Calculated properties

GGA-PBE predicts that rhombohedral Sc<sub>5</sub>In<sub>2</sub>N<sub>7</sub> in R-3m, no. 166 ((0001) plane strained biaxially by +1.5%) has an a of 3.295 angstrom, a lattice constant c of 54.66 angstrom, a D<sub>calc</sub> of 5.355 g/cm³, a mean nearest-neighbor separation of 2.289 angstrom, a minimum first-shell distance around N of 2.269 angstrom and a longest N–neighbour distance in the first coordination sphere of 2.351 angstrom. GGA-PBEsol gives cubic BaSrFeBiO<sub>6</sub> in F-43m, no. 216 (pressure: 6 GPa) (remark: not the ground state) an a of 8.067 angstrom, a D<sub>calc</sub> of 7.410 g/cm³, a mean nearest-neighbor separation of 2.084 angstrom, a minimum first-shell distance around Sr of 2.857 angstrom, a longest Sr–neighbour distance in the first coordination sphere of 2.857 angstrom and a change in cell volume of -4.042 %. GGA-PBE gives monoclinic ordered Sn<sub>0.5</sub>Si<sub>0.5</sub>O<sub>2</sub> in C2, no. 5 an a of 5.319 angstrom, a b of 9.429 angstrom, a lattice constant c of 9.002 angstrom, a D<sub>calc</sub> of 3.101 g/cm³, a mean nearest-neighbor separation of 1.708 angstrom and a conventional-cell β of 90.89 deg. GGA-PBE gives orthorhombic ordered Ge<sub>0.5</sub>Si<sub>0.5</sub>O<sub>2</sub> in Cmmm, no. 65 an a of 6.126 angstrom, a b of 6.202 angstrom, a lattice constant c of 2.801 angstrom, a D<sub>calc</sub> of 5.141 g/cm³, a mean nearest-neighbor separation of 1.823 angstrom and a minimum first-shell distance around Ge of 1.872 angstrom. GGA-PBEsol gives L21 Ni<sub>2</sub>MnSi an a of 5.620 angstrom, a D<sub>calc</sub> of 7.501 g/cm³ and a mean nearest-neighbor separation of 2.433 angstrom. rev-vdW-DF2 predicts that 2H-MoTe<sub>2</sub> has an a of 3.544 angstrom, a lattice constant c of 14.15 angstrom, a D<sub>calc</sub> of 7.579 g/cm³ and a mean nearest-neighbor separation of 2.733 angstrom. As measured, MoTe2 (P63/mmc) has a = 3.522 Å (2H (α)) and a density of 7.7 g/cm³ (hexagonal, 298 K). GGA-PBEsol predicts that Co3Ni3Cd2N2 in Pmmm has an a of 3.731 angstrom, a b of 3.790 angstrom, a lattice constant c of 7.700 angstrom, a D<sub>calc</sub> of 9.236 g/cm³ and a mean nearest-neighbor separation of 2.042 angstrom. PBE+U predicts that tetragonal CaMn<sub>4</sub>O<sub>9</sub> in P4/n, no. 85 has an a of 8.558 angstrom and a lattice constant c of 4.865 angstrom. r²SCAN predicts that C54 TiSi<sub>2</sub> in Fddd, no. 70 (pressure: 4.5 GPa) has an a of 4.737 angstrom, a b of 8.143 angstrom, a lattice constant c of 8.456 angstrom, a D<sub>calc</sub> of 4.238 g/cm³, a mean nearest-neighbor separation of 2.508 angstrom and a minimum first-shell distance around Si of 2.500 angstrom. When TiSi2 (Fddd) is measured, a = 4.8, b = 8.27, c = 8.55 Å (quoted from Rosenkranz and Frommeyer, on the paper's own axes). When TiSi2 (orthorhombic, Fddd) at ambient pressure is measured, the density is 4.15 g/cm³ (theoretical density). GGA-PBE predicts that CoCu in Cmmm has an a of 2.615 angstrom, a b of 4.149 angstrom, a lattice constant c of 4.286 angstrom, a D<sub>calc</sub> of 8.748 g/cm³ and a mean nearest-neighbor separation of 2.452 angstrom. GGA-PBE predicts that Sn2AuIn in Fm-3m has an a of 7.356 angstrom, a D<sub>calc</sub> of 9.166 g/cm³ and a mean nearest-neighbor separation of 3.185 angstrom. r²SCAN gives tetragonal SrCaZr<sub>2</sub>O<sub>6</sub> in P4/mmm, no. 123 an a of 4.133 angstrom, a lattice constant c of 8.264 angstrom, a D<sub>calc</sub> of 4.779 g/cm³ and a mean nearest-neighbor separation of 2.231 angstrom. LDA gives Y2Sc3AlN6 in P3m1 (+1.5% biaxial strain in the (0001) plane) an a of 3.243 angstrom, a lattice constant c of 15.45 angstrom, a D<sub>calc</sub> of 5.001 g/cm³, a mean nearest-neighbor separation of 2.256 angstrom, a minimum first-shell distance around N of 2.165 angstrom and a longest N–neighbour distance in the first coordination sphere of 2.362 angstrom. GGA-PBE gives monoclinic Ho<sub>2</sub>FeSi<sub>2</sub> in C2/m, no. 12 an a of 10.44 angstrom, a b of 4.124 angstrom, a lattice constant c of 9.915 angstrom and a conventional-cell β of 119.3 deg. LDA predicts that tetragonal BaCaTi<sub>2</sub>O<sub>6</sub> in P4/mmm, no. 123 ((110) plane strained biaxially by +2.4%) has an a of 3.898 angstrom, a lattice constant c of 7.926 angstrom, a D<sub>calc</sub> of 5.093 g/cm³, a mean nearest-neighbor separation of 2.099 angstrom, a minimum first-shell distance around Ba of 2.702 angstrom and a longest Ba–neighbour distance in the first coordination sphere of 2.860 angstrom. GGA-PBE predicts that tetragonal V<sub>4</sub>Si<sub>3</sub>Sb<sub>5</sub> in P-4m2, no. 115 has an a of 3.676 angstrom and a lattice constant c of 15.69 angstrom. GGA-PBEsol gives orthorhombic Pb<sub>3</sub>SnTi<sub>2</sub>O<sub>9</sub> in Cmmm, no. 65 an a of 5.617 angstrom, a b of 16.84 angstrom, a lattice constant c of 3.983 angstrom, a D<sub>calc</sub> of 8.638 g/cm³ and a mean nearest-neighbor separation of 2.089 angstrom. GGA-PBE predicts that monoclinic In<sub>4</sub>Al<sub>4</sub>As<sub>7</sub>Sb in Pm, no. 6 ((001) plane strained biaxially by +1%) has an a of 8.589 angstrom, a b of 4.300 angstrom, a lattice constant c of 11.88 angstrom, a D<sub>calc</sub> of 4.592 g/cm³, a mean nearest-neighbor separation of 2.555 angstrom and a minimum first-shell distance around In of 2.648 angstrom. r²SCAN predicts that orthorhombic Ag<sub>2</sub>Te in Cmce, no. 64 has an a of 5.054 angstrom, a b of 7.489 angstrom, a lattice constant c of 7.569 angstrom, a D<sub>calc</sub> of 7.959 g/cm³ and a mean nearest-neighbor separation of 2.889 angstrom. When Ag2Te (hessite, P21/c) is measured, the density is 8.4 g/cm³ (calculated from X-ray cell). GGA-PBEsol gives tetragonal MgHg<sub>2</sub>Te<sub>3</sub> in I-4m2, no. 119 (uniaxial strain ε = -2.4% along [110]) an a of 4.577 angstrom, a lattice constant c of 19.50 angstrom, a D<sub>calc</sub> of 6.572 g/cm³, a mean nearest-neighbor separation of 2.800 angstrom, a minimum first-shell distance around Mg of 2.785 angstrom and a longest Mg–neighbour distance in the first coordination sphere of 2.785 angstrom. GGA-PBE predicts that hexagonal Laves phase HfFe<sub>2</sub> has an a of 4.939 angstrom, a lattice constant c of 8.021 angstrom, a D<sub>calc</sub> of 11.37 g/cm³, a mean nearest-neighbor separation of 2.592 angstrom, a minimum first-shell distance around Fe of 2.446 angstrom and a longest Fe–neighbour distance in the first coordination sphere of 2.493 angstrom. Measurements on it find a = 4.978, c = 8.137 Å (MgZn2 type (C14)). GGA-PBE predicts that hexagonal Mn<sub>6</sub>IrPt in P-6m2, no. 187 has an a of 5.203 angstrom, a lattice constant c of 4.047 angstrom, a D<sub>calc</sub> of 12.55 g/cm³ and a mean nearest-neighbor separation of 2.442 angstrom. PBE+D3(BJ) predicts that monoclinic W<sub>3</sub>MoS<sub>2</sub>Se<sub>6</sub> in Pm, no. 6 has an a of 5.621 angstrom, a b of 3.249 angstrom, a lattice constant c of 12.65 angstrom, a D<sub>calc</sub> of 8.518 g/cm³, a mean nearest-neighbor separation of 2.468 angstrom and a conventional-cell β of 90.01 deg. PBE+D3(BJ) gives trigonal ordered WSe<sub>1.5</sub>Te<sub>0.5</sub> in P3m1, no. 156 ((0001) plane strained biaxially by +2%) an a of 3.400 angstrom, a lattice constant c of 12.93 angstrom, a D<sub>calc</sub> of 9.396 g/cm³, a mean nearest-neighbor separation of 2.583 angstrom, a minimum first-shell distance around Se of 2.550 angstrom and a longest Se–neighbour distance in the first coordination sphere of 2.561 angstrom.